Calculated properties

Task: estimate the DFT (r2SCAN) result for WGe₂SiO₈ [#5].
Answer: theoretical band gap 1.97 eV

Q: What does DFT (PBEsol) give for cubic barium zirconium oxide (-1% (111) biaxial strain)?
A: The theoretical band gap is 3.10 eV.
In experiments on unstrained BaZrO3 (cubic perovskite, Pm-3m), the band gap is 4.8 eV (powder, UV-visible spectroscopy).

Task: estimate the HSE06@PBE result for MgCdSn₂O₆ [#146] (+1% (0001) biaxial strain).
Answer: theoretical band gap 3.21 eV

Q: What does WC give for Au4V2O7 [P-3m1]?
A: The theoretical band gap is 0.00 eV.